Calculated properties

La2ZnSi in P21/m, (010) face, 6.2 Å slab by vdW-DF3-opt1 -> calculated bandgap energy 0.00 eV
RhCoCu2Al6 in P3m1, (11-20) face, 8.1 Å slab by HSE03 -> calculated bandgap energy 0.00 eV
ζ-V4C3, (10-11) face, 10.0 Å slab by r2SCAN -> calculated bandgap energy 0.00 eV
Hf2TiN2 in C2/m, (001) face, 16.9 Å slab by HSE06 -> calculated bandgap energy 0.00 eV
NiCu4Al5 in P4/mmm, (101) face, 11.6 Å slab by HSE06 -> calculated bandgap energy 0.00 eV
RuPt5Ag4Cu4 in P1 by HSE06 -> calculated bandgap energy 0.00 eV
Ba4Pd2TeS in Imma by sX-LDA -> calculated bandgap energy 0.40 eV
Mg3S2Se in Immm by HISS -> calculated bandgap energy 3.76 eV
ZrPtSi in P-62m, (10-10) face, 15.1 Å slab by r2SCAN+D3(BJ) -> calculated bandgap energy 0.00 eV
RbCl2F in P4/mmm, (110) face, 8.4 Å slab by HSE06 -> calculated bandgap energy 4.27 eV
TaSiP, (100) film, about 8 Å thick (on the ordered crystal's own axes), with W for the outermost Ta by HSE06 -> calculated bandgap energy 0.00 eV
Cd2ZnSe3 in Cmc21, (110) face, 12.3 Å slab by HSE06 -> calculated bandgap energy 2.34 eV [measured: bulk Cd2ZnSe3 (alloy, P63mc): band gap = 1.99 eV (295 K, photoluminescence)]
TaCrAlC in P63mc, (10-10) face, 5.1 Å slab by HSE06 -> calculated bandgap energy 0.00 eV
MnCoFe3Ni3 in I4mm by HSE06 -> calculated bandgap energy 0.00 eV
Ti3Ni3GeSi2, (10-10) film, about 10 Å thick (on the ordered crystal's own axes), with V for the outermost Si by HSE06 -> calculated bandgap energy 0.00 eV
Pd2CuSn in Fm-3m by r2SCAN -> calculated bandgap energy 0.00 eV
Ti3Se4 in C2/m, (110) surface, 10.0 Å film by HSE06 -> calculated bandgap energy 0.00 eV [measured: bulk Ti3Se4 (C2/m): band gap = 0 eV (metallic, no gap)]
ZrTiAg in P4/nmm, (110) face, 9.8 Å slab by r2SCAN+D3(BJ)-ATM -> calculated bandgap energy 0.00 eV
BaCrS2 in P4/nmm, (100) surface, 4.5 Å film by HSE06 (remark: doubtful) -> calculated bandgap energy 0.93 eV
CsNaHgTe2 in I-4m2, (100) face, 7.1 Å slab by HISS+SOC -> calculated bandgap energy 1.26 eV
InGaP2 in P3m1, (11-20) face, 4.0 Å slab by HSE06@PBE -> calculated bandgap energy 2.60 eV [measured: bulk Ga0.5In0.5P (alloy, F-43m): band gap = 1.9 eV (298 K, direct, random alloy (disordered Ga/In))]
Sr2NbN3 in C2/c, (001) face, 6.2 Å slab by HSE06 -> calculated bandgap energy 2.41 eV
ZrPd2Si2 in Cmc21, (010) face, 16.8 Å slab by GAM -> calculated bandgap energy 0.00 eV
AgSnCl3 in R-3 by r2SCAN -> calculated bandgap energy 3.02 eV